HSE12s gives a (11-20) film of In4P3Sb (about 11 Å thick ({110} on the underlying cubic axes), with As for the outermost Sb) an electron affinity χ of 4.0 eV. r2SCAN predicts that a neutral Mo-on-Zr antisite defect (site 2 of 2) in zirconium niobium molybdenum nitride Zr<sub>3</sub>Nb<sub>2</sub>MoN<sub>6</sub> [No. 187] (48-atom cell, μ<sub>i</sub> = μ<sub>i</sub>(pure element)) has a defect formation enthalpy ΔH<sub>f</sub> of 2.3 eV. AM05 predicts that Hf substituting for Ti in Ti<sub>2</sub>TaCo<sub>3</sub> intermetallic [No. 123] (substituted fraction x = 1/8) (remark: doubtful: it includes the strain energy of another functional's geometry) has an energy of substitution of 0.4 eV. r2SCAN+rVV10 predicts that Fe<sub>2</sub>Co<sub>4</sub>InGa intermetallic [No. 123] has a net magnetic moment μ of 1.3 μ_B/atom. PBEsol gives EuIn4 [C2/m] a cell volume per atom of 26 Å^3/atom. Experimentally, it has a volume of 27.29 Å³/atom (diffraction). PET-OMat-S (machine-learned potential) predicts that a (110) slab of TiVZn<sub>4</sub> intermetallic [No. 123] (3.8 Å thick film) has a surface energy of 1.3 J/m2. HISS predicts that SrPdZnGa2 [I-4m2] has a D(E) averaged from about 0.4 eV below to about 0.4 eV above E<sub>F</sub> of 0.388 states/eV per atom. PBEsol gives a (110) slab of indium antimonide-IV [No. 63] (13.0 Å thick film) a surface energy of 0.6 J/m2. r2SCAN+D3(BJ) predicts that a neutral Ge-on-Mg antisite defect (site 2 of 3) in strontium magnesium indium germanide Sr<sub>2</sub>Mg<sub>4</sub>InGe<sub>3</sub> [No. 115] (30-atom cell, μ<sub>i</sub> = μ<sub>i</sub>(pure element)) has a defect formation enthalpy ΔH<sub>f</sub> of 1.3 eV. PBEsol+D3(BJ) predicts that a neutral Te monovacancy (site 4 of 8) in cadmium zinc telluride CdZnTe<sub>2</sub> [No. 160] (48-atom cell, μ<sub>i</sub> = μ<sub>i</sub>(pure element)) (remark: doubtful: it includes the strain energy of another functional's geometry) has a defect formation enthalpy ΔH<sub>f</sub> of 2.6 eV. PET-OMat-S (machine-learned potential) predicts that CsMoTeO<sub>6</sub> [No. 149] has a cell volume per atom of 19 Å^3/atom. PBEsol gives MgNiSn<sub>2</sub> intermetallic [No. 65] a D(E) averaged from about 0.4 eV below to about 0.4 eV above E<sub>F</sub> of 0.372 states/eV per atom.